Computed values

compound & space group & system & functional & remark & computed band gap [eV] & measured \\
\hline
CuCd2ScTe4 & I-42m, no. 121 & - & DFT-HSE06 & - & 2.09 & - \\
Ir5Ru7 & P3m1, no. 156 & - & DFT (LDA) & - & 0.00 & - \\
PbCdSe2 & P63mc, no. 186 & uniaxially strained by -3% along [11-20] & DFT-HSE06 & - & 1.47 & - \\
Rb2CaMgSb2 & P-4m2, no. 115 & - & vdW-DF3-opt2 & - & 1.17 & - \\
ZrS3 & Cmcm & +1.5% uniaxial strain along [001], other dimensions held & MN12-SX & - & 2.11 & unstrained ZrS3 (P21/m): band gap = 2.0 eV (roughly, at an unstated temperature) \\
Ge2SnSSe2 & C2, no. 5 & C2 ordered phase, 50% dissimilar pairs & HSEsol & - & 0.31 & - \\
C6H5FN2O2 & P21/c & - & HSE06+D3 & - & 3.74 & - \\
inverse Heusler Ti2FeGa & - & uniaxially strained by -1.2% along [111] & DFT-r2SCAN & - & 0.00 & - \\
WRu3 & Imm2, no. 44 & uniaxially strained by -1.5% along [001] & DFT-PBEsol & - & 0.00 & - \\
HgSb2SeSCl2 & Cm, no. 8 & - & DD-RSH-CAM & doubtful: the step to a band edge, which was taken from another method's bands, may not hold here & 1.81 & - \\
PtAg2Sn4 & C2/m, no. 12 & - & DFT-HSE06 & - & 0.00 & - \\
Al5PSb4 & I-4 & - & r2SCANh & - & 1.91 & - \\
Sr3C & Cmme, no. 67 & pressurized to 2 GPa & DFT-HSE06 & - & 0.00 & - \\
C4H11NO2 & P21/c, no. 14 & pressurized to 4.5 GPa & HSE06+D3(BJ) & - & 7.13 & - \\
Cd5Mg2Se2Te5 & R3m, no. 160 & - & DFT-HSE06 & - & 1.39 & - \\
Mn2HfMoO8 & Cmmm & - & DFT-PBEsol & - & 0.00 & - \\
In4NP2Sb & Pmm2 & - & DFT-HSE06 & - & 0.00 & - \\
CaY2Au2AgIn3 & Cm, no. 8 & - & DFT-PBEsol & - & 0.00 & - \\
C4H5N3O2 & P1 & at 1.5 GPa & HSE06+D3(BJ) & - & 3.35 & - \\
LiBaCa3B3N6 & R-3m & - & DD-r2SCANH & - & 4.74 & - \\
Mg4Ta2O9 & P321 & - & DFT-HSE06 & - & 2.49 & - \\
InGa3Te2Se2 & Cm, no. 8 & uniaxially strained by -3% along [010] & M06 & - & 1.60 & - \\
ZrTa2VS8 & P2/m & - & rVV10 & - & 0.00 & - \\
NbP2 & C2/m, no. 12 & +3% biaxial (001) strain at constant perpendicular cell length & DFT-HSE06 & - & 0.00 & - \\
InAlAsSb & Pmmn & - & DFT-r2SCAN & - & 0.00 & - \\
CH3F2NOS & P-1 & at 2 GPa & HSE06+D3(BJ) & - & 6.82 & - \\
Cs4Ca4AsPSb2 & Aem2, no. 39 & pressurized to 1.5 GPa & PBE0 & - & 3.03 & - \\
rock-salt CdTe & Fm-3m, no. 225 & uniaxially strained by -0.8% along [001] & DFT-HSE06 & - & 0.00 & unstrained CdTe (sphalerite, F-43m): band gap = 1.5 eV (at Γ) \\
Ti3HfC3 & Cmcm & - & DFT (LDA) & - & 0.00 & - \\
CuBS2 & I-42d & +2.25% shear strain between [110] and [001] & DFT-PBEsol & - & 1.60 & unstrained CuBS2 (I-42d): band gap = 3.61 eV (powder, UV-Vis diffuse reflectance) \\
NaLaTi2O6 & P4/mmm & at 10 GPa & B3LYP & - & 3.86 & - \\
Sb4Te4Se3S & P1, no. 1 & uniaxially strained by -2% along [010] & HSE12s & - & 0.00 & - \\